| crystal | space group | method | atomic volume [A^3/atom] | experimental value |
|---|---|---|---|---|
| Nb12RhGe3 | Fm-3 | DFT-r2SCAN | 17.0 | - |
| monoclinic Pd5CuHg3 | C2/m | DFT-r2SCAN | 16.3 | - |
| MgAuSb | F-43m | DFT-r2SCAN | 22.6 | - |
| monoclinic AgCuO2 | C2/m | r2SCAN+U | 11.9 | AgCuO2 (R-3m): volume 12.39 Å³/atom (diffraction) |
| rhombohedral CaMgSn2O6 | R3 | DFT-r2SCAN | 12.2 | - |
| cubic ScTc | Pm-3m | DFT-r2SCAN | 16.9 | - |
| orthorhombic LaY3Rh3PtSbTe3 | Amm2 | r2SCAN+rVV10 | 23.6 | - |
| orthorhombic Bi2SnS4 | Pnma | DFT-HSE06 | 26.5 | - |
| monoclinic ordered NaGa0.5Al0.5Sn2 | P2_1 | DFT-r2SCAN | 27.1 | - |
| monoclinic Ca3MgB8O16 | P2_1 | DFT-r2SCAN | 10.0 | - |
| orthorhombic TaWB2 | Imma | DFT-r2SCAN | 10.8 | - |
| orthorhombic RaHg | Cmcm | DFT-r2SCAN | 41.3 | - |